Simulation summary

In experiments on TiC (Fm-3m), the volume is 10.13 Å³/atom (diffraction).
Task: estimate the GGA-PBEsol result for B3 titanium carbide.
Answer: volume 12.9 Å³/atom

When GaAs (F-43m) at ambient pressure is measured, the volume is 22.59 Å³/atom (diffraction).
Task: estimate the GGA-PBE result for SC16 gallium arsenide (at 1.5 GPa).
Answer: volume 21.6 Å³/atom

Q: What does LDA give for W4S5Se3 in Cm (Cm order with 25% unlike pairs) (remark: doubtful: it includes the strain energy of another functional's geometry)?
A: The formation energy is -0.86 eV/atom.

Task: estimate the GGA-PBEsol result for SnCuIn₂ in C2/m (at 1.5 GPa).
Answer: density of states within about 0.2 eV of the Fermi level 0.384 states/eV per atom and mean Fermi velocity 11.18 10⁵ m/s

Q: What does PBE+U give for MnCrY₂O₆ in P2₁/c?
A: The formation energy is -3.13 eV/atom.

Q: What does LDA give for CoCu2Al3 in P4/mmm?
A: The magnetic moment is 0.00 μB/atom.

Task: estimate the GGA-PBEsol result for ordered W₃Ga₀.₅Al₀.₅ in Pm3̄ (-1.2% uniaxial strain along [110]).
Answer: density of states within about 0.2 eV of the Fermi level 0.392 states/eV per atom, energy relative to the unstrained cell 2.465 meV/atom and uniaxial stress, positive in tension -4.276 GPa

Q: What does EAM (force field) give for CuAu₂Co in C2/m (at 3 GPa)?
A: The volume is 14.1 Å³/atom.